formula	symmetry	system	method	remark	result	experimental value
BaIn2W2O8	R-3m, no. 166	-	HSE	-	calculated band gap Eg 1.8 eV	-
ScIn3Cl6	P2_1/c, no. 14	spin polarization neglected	r²SCAN+rVV10	-	mean atomic volume 28 Å³/atom	-
KCaBO3	C2/m, no. 12	-	HSE	-	calculated band gap Eg 5.2 eV	-
SrInPO4	Pnma, no. 62	-	HSE	-	calculated band gap Eg 4.0 eV	-
Ca4NiN3	Amm2, no. 38	-	r²SCAN+rVV10	-	heat of formation -0.9 eV per atom	-
Sr3MgTiN4	Pnna, no. 52	-	r²SCAN	-	density ρ 4.27 g/cm3; formation energy with respect to competing phases -3 meV/atom; atomisation energy per atom 4.63 eV per atom	-
LTB	P-1, no. 2	-	r²SCAN+rVV10	-	density ρ 2.16 g/cm3; formation energy with respect to competing phases 44 meV/atom; atomisation energy per atom 6.30 eV per atom	Li2B4O7 (tetragonal (4mm), I41cd): density = 2.439 g/cm³ (single crystal)
Ba2ZnP2	Ibam, no. 72	-	r²SCAN	-	static dielectric constant ε0 in the Fröhlich polaron model 20.8	-
Na2MgNiAs2	P4/nmm, no. 129	-	r²SCAN	-	mean atomic volume 20 Å³/atom	-
LaGeSbO6	P312, no. 149	-	HSE	-	mean atomic volume 13 Å³/atom	-
LaTcSi3	I4mm, no. 107	-	GGA-PBEsol	-	total magnetic moment per atom 0.0 μ_B/atom	-
BaPbTi2O6	I4mm, no. 107	-	r²SCAN	-	mean atomic volume 13 Å³/atom	-
hexagonal germanium selenide	-	-	rev-vdW-DF2	-	heat of formation -0.2 eV per atom	GeSe (Pnma): formation enthalpy = -50.3 kJ/mol (298.15 K)
Hg3PoBr4	P1, no. 1	-	r²SCAN+rVV10	-	total magnetic moment per atom 0.0 μ_B/atom	-
Nd4Ti4O9Se5	Amm2	-	r²SCAN	4f moments left out	total magnetic moment per atom 0.0 μ_B/atom	-
PbSnO3	R-3	-	r²SCAN	-	mean atomic volume 17 Å³/atom	PbSnO3 (Fd-3m): volume = 15.39 Å³/atom (diffraction)
BCBF	P-62m, no. 189	-	r²SCAN	-	heat of formation -3.3 eV per atom	-
La3CuSnS7	P6_3, no. 173	-	r²SCAN	-	density ρ 4.69 g/cm3; formation energy with respect to competing phases 177 meV/atom; atomisation energy per atom 4.92 eV per atom; electronic density of states at the Fermi level N(EF) 0.33 per eV per atom	density = 4.922 g/cm³ (hexagonal, calculated from X-ray cell)
Ti3ZnB4	P-6m2	-	r²SCAN	-	density ρ 4.91 g/cm3; formation energy with respect to competing phases 66 meV/atom; atomisation energy per atom 5.88 eV per atom; electronic density of states at the Fermi level N(EF) 0.29 per eV per atom	-
ZrBeB	P6_3/mmc, no. 194	-	r²SCAN	-	density ρ 5.24 g/cm3; formation energy with respect to competing phases 20 meV/atom; atomisation energy per atom 5.86 eV per atom; electronic density of states at the Fermi level N(EF) 0.36 per eV per atom	-
Cu2IBr	Pnma	-	r²SCAN+D4	-	total magnetic moment per atom 0.0 μ_B/atom	-
Sn2(BO3)Cl	P321, no. 150	-	the Bethe-Salpeter equation (on r²SCAN's bands)	-	BSE binding energy of the lowest singlet exciton 0.455 eV; energy of the first bright exciton relative to the lowest singlet exciton 0.000 meV; total oscillator strength of the first bright excitonic transition 5.12 per nm³; polarization-maximized oscillator strength of the lowest bright excitonic transition 7.7 per nm³; exciton singlet–triplet splitting 403.2 meV	-
Zn4SbPI2	P21	-	r²SCAN+rVV10	-	density ρ 4.98 g/cm3; formation energy with respect to competing phases 35 meV/atom; atomisation energy per atom 2.32 eV per atom	-
scandium phosphate	Cmcm, no. 63	-	HSE	-	calculated band gap Eg 5.4 eV	ScPO4 (I41/amd): optical gap = 7.5 eV (powder, exciton peak in VUV luminescence excitation spectrum)